DFT results

PBEsol predicts that MnSnTi2O6 (R3) has a total magnetic moment per atom of 0.50 μ_B/atom.
r2SCAN predicts that monoclinic TiPt7Si8 (Pm) has a volume of 15.2 Å³ per atom.
rev-vdW-DF2 gives moschelite (mercurous iodide) (remark: without LO-TO splitting) a highest Γ-point phonon frequency of 172 1/cm. In the lab, it shows a highest zone-centre phonon of 194 cm⁻¹ (Raman and infrared spectroscopy).
PET-OMat-S (machine-learned potential) predicts that B2 ScRh has a compression modulus of 135 GPa.
PBE+D4 gives klockmannite copper(II) selenide a calculated band gap of 0.00 eV.
HSE06@PBE gives tetragonal Na4SrS2F2 (P4/mmm) a calculated minimum vertical band gap of 2.743 eV.
MACE-MPA-0 (machine-learned potential) gives CsRu2O6 (Fd-3m) a volume of 15.2 Å³ per atom.
PBE+D3(BJ) predicts that hexagonal YVSe2Te2 (P-6m2) (at the lattice parameters of ScVSe2Te2) has a mean density of states in a window of roughly ±0.2 eV centred on EF of 0.658 states/eV per atom, a degree of spin polarisation around EF of -11.66 % and a largest local spin magnetic moment μ_spin of 1.026 μ_B.
PBEsol predicts that O3-NaCoO2 (R-3m) (-4.5% uniaxial strain along [0001]) (remark: doubtful) has a static dielectric constant ε0 of 10.8.
PBEsol gives monoclinic ScCu3In2O6 (C2/m) (+0.8% biaxial strain parallel to (001)) a longest O bond length in the first coordination shell of 1.820 Å and a relative change in the (001) interplanar spacing of -0.526 %.
PBEsol predicts that a nanosheet of germanium diselenide (strained +0.8% along both in-plane axes) has a strain energy of 1.462 meV atom⁻¹ and an average in-plane stress (tensile positive) of 0.758 N/m.
GW (G₀W₀@LDA) gives zinc-blende beryllium selenide a calculated band gap of 3.65 eV. When it is measured, the band gap is 4.2 eV.
PBEsol gives monoclinic PtNi4 (C2/m) (ferromagnetic) a total magnetic moment per atom of 0.58 μ_B/atom.
PBE predicts that tetragonal MgCu2 (I4/mmm) ([100] axis strained uniaxially by -1.5%) has a volume of 14.4 Å³ per atom. Experimentally, unstrained MgCu2 (Fd-3m) has a volume of 14.42 Å³/atom (diffraction).
CHGNet 0.3.0+D3(BJ) (machine-learned potential) predicts that zinc-blende gallium antimonide (remark: without LO-TO splitting) has a highest Γ-point phonon frequency of 122 1/cm. As measured, it has a highest zone-centre phonon of 225.6 cm⁻¹ (zinc blende, Raman scattering).
TPSS gives TaHfCN (R3m) a mean density of states in a window of roughly ±0.2 eV centred on EF of 0.286 states/eV per atom and a mean Fermi speed of 7.894 10⁵ m/s.